compound  space group  functional  volume [Å³ per atom]  lab value
In2PdSn2  P4bm, No. 100  DFT (PBE)  24.5  -
PbNb2CF2  P-3m1  r2SCAN+rVV10  15.4  -
cesium dibromoiodate(I) (CsIBr2)  Pnma, No. 62  r2SCAN+rVV10  39.5  -
B2ReRu  Imm2, No. 44  DFT (r2SCAN)  10.3  -
Al3Ba5PbZn2  P-6m2, No. 187  DFT (r2SCAN)  32.5  -
calcite-type ferric borate  -  r2SCAN+U  9.0  volume = 8.95 Å³/atom (diffraction)
CsH4In  R3m, No. 160  DFT (r2SCAN)  22.7  -
CsI3Cl2  Amm2  r2SCAN+rVV10  39.0  -